Simulation summary

When cubic Ce3Pd3Bi4 (I-43d) is calculated with LDA, the calculated bandgap energy is 0.20 eV.
In experiments on ScRh (Pm-3m), the formation enthalpy is -189 kJ/mol (powder, direct synthesis calorimetry). We ran PBE+D3 on B2 ScRh (Pm-3m) and found that its E_f is -1.05 eV atom⁻¹.
Measurements on Cs2AgF4 (phase not stated) find an optical gap of 2.2 eV (charge-transfer absorption, optical absorption). We ran HISS on orthorhombic Cs2AgF4 (Cmce) (on the r2SCAN structure) and found that its calculated bandgap energy is 3.61 eV.
Measurements on CoF2 (P42/mnm) find an ordered moment of 2.57 μB (for Co, at a low temperature). We ran vdW-DF2 on rutile CoF2 and found that its spin magnetic moment of Co is 2.54 Bohr magnetons.
We ran HLE17 on hexagonal BaMnO3 (P6_3mc) (on the r2SCAN+U structure) and found that its calculated bandgap energy is 2.44 eV.
In experiments on Ag2Mo2O7 (P-1), the static permittivity is 13.3 (ceramic, microwave frequency, sintered at 460 °C). We ran PBEsol on triclinic Ag2Mo2O7 (P-1) and found that its low-frequency dielectric constant is 21.1.
When tetragonal InAlP2 (I-42d) is calculated with LDA, the E_f is -0.41 eV atom⁻¹.
Experimentally, MgFe2O4 (inverse spinel, Fd-3m) has a bulk modulus of 182 GPa (powder). When MgFe2O4 (Imma) is calculated with revPBE+D3 (remark: D3 may have made this false), the bulk modulus B is 160 GPa.
As measured, Be2(BO3)(OH) (Pbca) has a refractive index of 1.59 (hambergite, at 589 nm, mean refractive index) and a size of the birefringence of 0.072 (hambergite, single crystal, at 589 nm, natural mineral). When orthorhombic Be2(BO3)(OH) (Pbca) is calculated with r2SCAN0 (remark: of the electrons alone, at long wavelengths), the refractive index is 1.56 and the birefringence magnitude is 0.0677.
We ran PBE0 on monoclinic Bi2Mo3O12 (P2_1/c) (remark: of the electrons alone, at long wavelengths) and found that its refractive index is 2.09 and its birefringence magnitude is 0.130.
When SrB4O7 (Pmn21) is calculated with r2SCAN, the cohesive energy E_coh is 6.65 eV atom⁻¹.
We ran vdW-DF-cx on red bronze KMo3O9 (C2/m) and found that its cell parameter a is 14.522 Å, its cell length b is 7.692 Å, its lattice parameter c is 6.383 Å and its crystallographic angle β is 92.41 deg.
We ran r2SCAN+D4 on MnGeP2 (I-42d) and found that its E_f is -0.28 eV atom⁻¹.
We ran SCAN on hexagonal Bi3(TeO6)(BO3) (P6_3) and found that its E_f is -1.48 eV atom⁻¹.
When C14 ScFe2 is calculated with LDA, the E_f is -0.24 eV atom⁻¹.
Measurements on La2Hf2O7 (Fd-3m) find a highest zone-centre phonon of 755 cm⁻¹ (pyrochlore, powder, highest Raman-active mode, F2g, Raman spectroscopy). We ran PET-MAD, harmonic, on a structure that the potential relaxed and DFT didn't on pyrochlore La2Hf2O7 (Fd-3m) (remark: without LO-TO splitting) and found that its highest-frequency Γ mode without LO–TO splitting is 748 1/cm.